compound, space group, system, experiment, functional, remark, volume per atom [Å3/atom]
trigonal MoNbWC3, P3m1, -, -, PBEsol, -, 10.4
monoclinic MnCoB2, P21/m, -, -, MACE-MPA-0 (machine-learned potential), not the ground state, 7.7
orthorhombic Ba2SnTiO6, Amm2, uniaxially strained by +1.5% along [010], -, rigid-ion Morse (force field), doubtful, 13.5
trigonal InScNAs, P3m1, -, -, LDA, -, 19.6
orthorhombic Sc3AlN4, Pmmm, -, -, PBEsol, -, 10.5
monoclinic In2GeHfO7, Cm, -, -, MACE-MPA-0+D3(BJ) (machine-learned potential), -, 14.3
rhombohedral Ca2SeSO2, R3m, -, -, PBEsol, -, 18.6
ScInB2O6, R-3, -2.4% uniaxial strain along [1-100], -, PET-MAD-S 1.6 (machine-learned potential), -, 10.2
cubic KZnWNbO6, F-43m, -, -, r2SCAN, -, 12.3
monoclinic CuSnAl4O8, C2/m, -, -, PBEsol, -, 10.3
CsAgF3 perovskite, -, uniaxially strained by +0.75% along [110], unstrained CsAgF3 (I4/mcm): volume 17.94 Å³/atom (diffraction), PET-MAD-S 1.6 (machine-learned potential), -, 17.4
wurtzite aluminum nitride, -, -, volume 10.43 Å³/atom (diffraction), MACE-MPA-0 (machine-learned potential), -, 10.7
orthorhombic BaSrHf2O6, Imm2, -, -, MACE-MPA-0+D3(BJ) (machine-learned potential), -, 14.2
Sc2WN2O2, P-6m2, -, -, PBEsol, -, 12.0
Si2GeO6, C222, at 5 GPa, -, PBEsol+D3(BJ), -, 13.7
bcc tantalum, -, -, volume 18.01 Å³/atom (diffraction), PBE, -, 18.2